[r2SCAN] BaGaInS4 in P4/nbm: volume per atom = 26.9 Å³ per atom
[HSE06] Cu3Au-type Mn₃Ge, -2% biaxial strain in the (001) plane (remark: doubtful): volume per atom = 16.5 Å³ per atom
[rMS-RPBEl] delta-tungsten mononitride: volume per atom = 10.2 Å³ per atom; vs observed: volume 10.23 Å³/atom (diffraction)
[HSE06] ThCr2Si2-type SrCo₂Si₂: volume per atom = 16.3 Å³ per atom
[PBEsol] Ca2SeS2 in C2/m: volume per atom = 23.1 Å³ per atom
[optB86b-vdW] HfSe in P6₃/mmc, #194: volume per atom = 19.1 Å³ per atom
[rigid-ion Morse (force field)] SrTiSi2O7 in Cmcm: volume per atom = 12.3 Å³ per atom
[r2SCAN+rVV10] W₃SSe₅ in P3m1, #156: volume per atom = 20.3 Å³ per atom